According to GGA-PBE, hexagonal MgCuO2 (P-6m2, no. 187) (remark: without LO-TO splitting) has a highest-frequency Γ mode without LO–TO splitting of 522 cm⁻¹. According to EAM (force field), hcp Au (P63/mmc, no. 194) (+1.6% biaxial strain in the (11-20) plane, other dimensions held) (remark: without LO-TO splitting) has a highest-frequency Γ mode without LO–TO splitting of 115 cm⁻¹. According to GGA-PBE, AlB2-type TiB2 (+2.25% shear strain between [0001] and [1-100]) (remark: without LO-TO splitting) has a highest-frequency Γ mode without LO–TO splitting of 884 cm⁻¹. At the PET-MAD-S 1.6 (machine-learned potential) level, orthorhombic BaAg2TiSe4 (I222, no. 23) (remark: without LO-TO splitting) shows a highest-frequency Γ mode without LO–TO splitting of 324 cm⁻¹. Measurements on unstrained SiC (3-layer polytype, F-43m) find a highest zone-centre phonon of 795 cm⁻¹ (Raman). According to GGA-PBE, 4H-SiC (+3.6% biaxial strain in the (0001) plane) (remark: without LO-TO splitting) has a highest-frequency Γ mode without LO–TO splitting of 869 cm⁻¹. According to MACE-MPA-0 (machine-learned potential), Zr3TiSe8 (Pmm2) (remark: doubtful: it relaxed to a cell whose proportions differ from the given one's by over 8%; without LO-TO splitting) has a highest-frequency Γ mode without LO–TO splitting of 269 cm⁻¹. According to MACE-MPA-0 (machine-learned potential), NiSi2 (Fm-3m) (remark: without LO-TO splitting) has a highest-frequency Γ mode without LO–TO splitting of 269 cm⁻¹. According to GFN1-xTB (tight binding), trigonal SnSiGe2 (P3m1, no. 156) (+1% biaxial strain in the (0001) plane) (remark: without LO-TO splitting) has a highest-frequency Γ mode without LO–TO splitting of 298 cm⁻¹. According to GGA-PBEsol, marcasite-type RuP2 (-3% biaxial strain in the (100) plane) (remark: without LO-TO splitting) has a highest-frequency Γ mode without LO–TO splitting of 536 cm⁻¹. According to MACE-MPA-0 (machine-learned potential), In3P2As (Cm) (remark: without LO-TO splitting) has a highest-frequency Γ mode without LO–TO splitting of 317 cm⁻¹. According to GGA-PBE, TiGeO4 (P21/c) (remark: without LO-TO splitting) has a highest-frequency Γ mode without LO–TO splitting of 768 cm⁻¹. At the MACE-MPA-0 (machine-learned potential) level, trigonal VSi2C2Sn (P3m1, no. 156) (remark: without LO-TO splitting) shows a highest-frequency Γ mode without LO–TO splitting of 759 cm⁻¹.